DFT results

| Crystal | Space group | System | Method | Remark | Result | experiment |
|---|---|---|---|---|---|---|
| B6NP4As | P3m1, #156 | at 2.5 GPa | r2SCAN meta-GGA | - | calculated Eg^dir 0.463 eV | - |
| PdNi4Cu4In3 | P3m1, #156 | - | PET-OMat-S (machine-learned potential) | - | lowest zone-centre optic mode frequency (negative when imaginary) 38.65 cm-1 | - |
| Ca2InSbO6 | R3, #146 | - | PBEsol+D3(BJ) | - | calculated Eg^dir 2.297 eV | Ca2InSbO6 (P21/c): band gap 4.5 eV (powder, diffuse reflectance) |
| Hg4ZnS4Se | R3m, #160 | - | Stillinger-Weber (force field) | - | elastic stiffness coefficient c44 23.23 GPa; isotropic Poisson ratio (VRH) 0.335; polycrystalline longitudinal sound velocity 3.800 km s⁻¹; shear sound speed (polycrystalline) 1.894 km s⁻¹; θD^el 217.3 K | - |
| Ru2IrCo3Ni2 | Pmmm, #47 | biaxial ε∥ = -1.5%, (001) plane | PBEsol+SOC | - | net spin moment 0.66 μ_B/atom | - |
| Mn2Co4SiGe | P4/mmm, #123 | - | r2SCAN meta-GGA | - | density of states within about 0.2 eV of the Fermi energy 0.289 states/eV per atom; spin polarization ratio near the Fermi energy 91.77 %; highest spin magnetic moment among all atomic sites 3.291 μB | - |
| C13H10N4S5 | C2, #5 | - | RS-DDH | - | calculated bandgap energy 1.72 eV | - |
| Hf2SnO | Cc, #9 | - | DFT (PBEsol) | doubtful: it relaxed to a cell whose proportions differ from the given one's by over 8%; without LO-TO splitting | highest-frequency Γ mode without LO–TO splitting 532 cm-1 | - |
| TiCo4Pt3 | I4/mmm, #139 | at 9 GPa | DFT-LDA | - | density of states within about 0.2 eV of the Fermi energy 1.031 states/eV per atom; spin polarization ratio near the Fermi energy -55.11 %; highest spin magnetic moment among all atomic sites 1.210 μB | - |
| Mg2Zn3S2Te3 | R3m, #160 | uniaxial [1-100] strain of -3% | PET-MAD-S 1.6 (machine-learned potential) | - | strain energy 4.301 meV per atom; longitudinal stress in uniaxial tension (+) or compression (−) -1.756 GPa | - |
| C10H8Br2F2N2Pd | P-1, #2 | at 0.5 GPa | rVV10 | doubtful | directionally averaged hole effective mass (harmonic mean) 2.736 m_e | - |
| WCo2Zn | P4/mmm, #123 | (001) plane strained biaxially by -2.4%, remaining dimensions unchanged | HISS+SOC | - | calculated bandgap energy 0.00 eV | - |
| Mg2ZnAl | P6_3/mmc, #194 | - | SevenNet-l3i5 (machine-learned potential) | - | elastic stiffness coefficient c44 10.23 GPa; isotropic Poisson ratio (VRH) 0.405; polycrystalline longitudinal sound velocity 4.222 km s⁻¹; shear sound speed (polycrystalline) 1.684 km s⁻¹; θD^el 212.1 K | - |
| FeIr2Zn | P4/mmm, #123 | - | MVS | - | net spin moment 0.01 μ_B/atom | - |
| Pd5NiGe4 | Pm, #6 | - | HSE12s | - | calculated bandgap energy 0.00 eV | - |
| ErZrCo2 | P4/mmm | - | DFT (PBEsol) | - | mean Fermi velocity ⟨vF⟩ 1.067 10⁵ m/s; spin polarization ratio near the Fermi energy -70.81 %; highest spin magnetic moment among all atomic sites 2.566 μB | - |
| Ta3Fe2Au | P4/mmm | - | DFT (PBEsol) | - | lowest zone-centre optic mode frequency (negative when imaginary) 68.07 cm-1 | - |
| L10 NiPt | - | +1.5% [001]/[100] shear strain | PET-OMat-S (machine-learned potential) | - | strain energy 1.039 meV per atom; τ_shear 1.670 GPa | - |
| Na3BrI2 | Imm2, #44 | - | DFT (PBEsol) | without LO-TO splitting | highest-frequency Γ mode without LO–TO splitting 169 cm-1 | - |
| Nb2Co7 | C2/m, #12 | biaxial ε∥ = -0.8%, (100) plane | DFT (PBEsol) | - | average volume per atom 11.5 A^3/atom | - |
| VFe2C | Pna2_1, #33 | uniaxial [100] strain of -1.5% | DFT (PBEsol) | - | density of states within about 0.4 eV of the Fermi energy 0.961 states/eV per atom; spin polarization ratio near the Fermi energy -14.81 %; highest spin magnetic moment among all atomic sites 0.751 μB; strain energy 2.353 meV per atom; longitudinal stress in uniaxial tension (+) or compression (−) -5.269 GPa | - |
| Rb2LiNiF6 | Fm-3m | - | DFT (PBEsol) | - | formation energy per atom -2.40 eV/atom | - |
| Ba2Mg6PbSi2 | Cm, #8 | lattice fixed to that of Ba2Mg6Si2Ge | v2-sregTM | - | density of states within about 0.4 eV of the Fermi energy 0.383 states/eV per atom | - |
| Hg2SiTe4 | I-42m, #121 | - | DFT (PBEsol) | - | formation energy per atom -0.09 eV/atom | - |
| A15 V3Pd | Pm-3n | +0.5% uniaxial strain along [111] | PET-OMAD-S (machine-learned potential) | - | average volume per atom 13.4 A^3/atom | unstrained V3Pd (Pm-3n): volume 13.96 Å³/atom (diffraction) |
| Ru2NiCuAl2 | P4mm, #99 | at 20 GPa | LAK | - | density of states within about 0.4 eV of the Fermi energy 0.739 states/eV per atom | - |
| HfZrI4Cl2 | C2, #5 | - | r2SCAN+D3(BJ) | doubtful | density of states within about 0.2 eV of the Fermi energy 0.312 states/eV per atom | - |
| ScNiNS | P4/mmm, #123 | - | PBEsol+DMFT | - | largest persistent d-electron local moment in the paramagnet 0.173 μB; largest equal-time local magnetic moment of any d shell 1.050 μB; quasiparticle mass enhancement 1.441 | - |
| C40 VSi2 | - | biaxial ε∥ = -0.5%, (11-20) plane | r2SCAN meta-GGA | - | average volume per atom 12.4 A^3/atom | unstrained VSi2 (P6422): volume 12.82 Å³/atom (diffraction) |
| Mo2GaC MAX phase | - | - | LDA (VWN) | - | calculated bandgap energy 0.00 eV | band gap 0 eV (MAX phase, a metal, no gap) |
| KOsAlH6 | P312 | - | DFT (PBEsol) | - | bulk modulus 49 GPa | - |
| C8H5ClN2O6 | P-1 | - | r2SCAN+D3(BJ) | - | calculated bandgap energy 2.82 eV | - |